First-principles data

## A-type Y$_{2}$O$_{3}$ [P-3m1]
LDA results
calculated minimum direct band gap: 4.680 eV
measured: Y2O3 (cubic, Ia-3): band gap = 5.6 eV

## HfMo$_{2}$O$_{8}$ [P-3m1], (0001) plane strained biaxially by -3.6%, remaining dimensions unchanged
HSE06+D3 results
calculated minimum direct band gap: 4.917 eV
total energy per atom referenced to zero strain: 25.84 meV/atom
average in-plane normal stress (+ tensile, − compressive): -7.128 GPa

## Cu$_{3}$AsS$_{4}$ [P-43m], under uniaxial strain of -2% in the [110] direction
HSE06 results
remark: doubtful
calculated minimum direct band gap: 0.830 eV
measured: unstrained Cu3AsS4 (Pmn21): smallest direct gap = 1.44 eV (optical and photocurrent spectra)

## Rb$_{2}$AuH$_{5}$ [I4mm], constrained to the Cs$_{2}$AuH$_{5}$ lattice
HISS results
calculated minimum direct band gap: 2.942 eV

## CsNaCd$_{2}$P$_{2}$ [P-3m1]
HSE06 results
calculated minimum direct band gap: 1.020 eV

## Na$_{2}$CaGeCl$_{6}$ [R3], -1.5% (0001) biaxial strain
DD-PBE0 results
calculated minimum direct band gap: 6.331 eV

## ordered AlP$_{0.4}$As$_{0.6}$ [I-4m2]
HSE06 results
calculated minimum direct band gap: 2.221 eV
reciprocal of the direction-averaged inverse hole effective mass: 0.298 m0

## GaNbO$_{4}$ [Cmcm], constrained to the LuNbO$_{4}$ lattice
HISS results
calculated minimum direct band gap: 5.429 eV

## SnCdTe$_{2}$ [P3m1], +1.5% (0001) biaxial strain
LDA results
remark: doubtful: the gap is so narrow that the bands may be crossed or inverted
calculated minimum direct band gap: 0.367 eV

## 2H-YCuO$_{2}$, external pressure of 10 GPa
HSE06 results
calculated minimum direct band gap: 4.224 eV

## SrZn2O3 [Immm]
r2SCAN+D4 results
calculated minimum direct band gap: 2.499 eV

## kesterite Ag$_{2}$ZnSnTe$_{4}$
HSEsol results
calculated minimum direct band gap: 0.881 eV
reciprocal of the direction-averaged inverse hole effective mass: 0.177 m0

## Ga2AlB3N2P4 [Cm]
LDA results
remark: doubtful: the gap is so narrow that the bands may be crossed or inverted
calculated minimum direct band gap: 0.062 eV

## ScAl$_{2}$N$_{3}$ [P-6m2]
MGGAC results
calculated minimum direct band gap: 3.492 eV

## K2CuIrH6 [P-3m1], +0.5% biaxial strain in the (0001) plane
evGW0@PBEsol results
calculated minimum direct band gap: 3.733 eV

## ZrMo$_{2}$O$_{8}$ [C2/m], +1.12% shear, axes [100] and [010]
LDA results
calculated minimum direct band gap: 3.023 eV

## Pb$_{4}$SnSe$_{2}$Te$_{3}$ [R3m]
HSEsol+SOC results
remark: doubtful: the k-points may have missed a band edge, or a crossing of bands
calculated minimum direct band gap: 0.209 eV

## C$_{2}$ClNO [P-1]
DD-RSH-CAM results
calculated minimum direct band gap: 7.862 eV

## Zn$_{5}$S$_{2}$SeTe$_{2}$ [R3m], +1.5% [1-100] uniaxial strain, lateral dimensions fixed
HSE06 results
calculated minimum direct band gap: 1.235 eV
total energy per atom referenced to zero strain: 1.605 meV/atom
uniaxial stress (+ tensile, − compressive): 1.405 GPa

## Sr3PBr3 [Pm-3m], on the lattice of Ca3PBr3
LDA results
calculated minimum direct band gap: 0.669 eV

## MoO$_{3}$ [P6$_{3}$22]
r2SCAN results
calculated minimum direct band gap: 0.965 eV
measured: MoO3 (orthorhombic alpha-MoO3, Pnma): smallest direct gap = 3.2 eV (nanostructure, diffuse reflectance spectroscopy)

## ZrSi$_{2}$O$_{6}$ [Cm], constrained to the ZrTi$_{2}$O$_{6}$ lattice
r2SCAN results
calculated minimum direct band gap: 3.648 eV

## ZrSSe [P21/m]
QSGW results
calculated minimum direct band gap: 1.875 eV

## BeAg2GeTe3Se [No. 1], +3% biaxial (001) strain at constant perpendicular cell length
mTASK results
calculated minimum direct band gap: 1.202 eV

## Sr$_{2}$AgAs [R-3m]
TM results
calculated minimum direct band gap: 0.499 eV

## Al$_{3}$NPAs [Imm2]
revTPSS results
calculated minimum direct band gap: 0.602 eV

## ordered Mg$_{0.75}$Zn$_{0.25}$O [P3m1], under uniaxial strain of -2% in the [0001] direction
HSE06 results
calculated minimum direct band gap: 3.804 eV

## BiTeS$_{2}$ [C2]
GW (G₀W₀@PBEsol) results
calculated minimum direct band gap: 1.119 eV

## RbIrS$_{2}$ [R3m]
GW (G₀W₀@r2SCAN) results
calculated minimum direct band gap: 2.253 eV

## SbGaF$_{6}$ [R-3], constrained to the SbAlF$_{6}$ lattice
HSE06 results
calculated minimum direct band gap: 5.402 eV

## SrMg$_{2}$Sb$_{2}$ [P-3m1]
WC results
calculated minimum direct band gap: 1.587 eV

## SrPdH$_{4}$ [Immm], +3% shear, axes [001] and [100]
HSEsol results
calculated minimum direct band gap: 3.169 eV
total energy per atom referenced to zero strain: 0.374 meV/atom
τ$_{shear}$: 0.336 GPa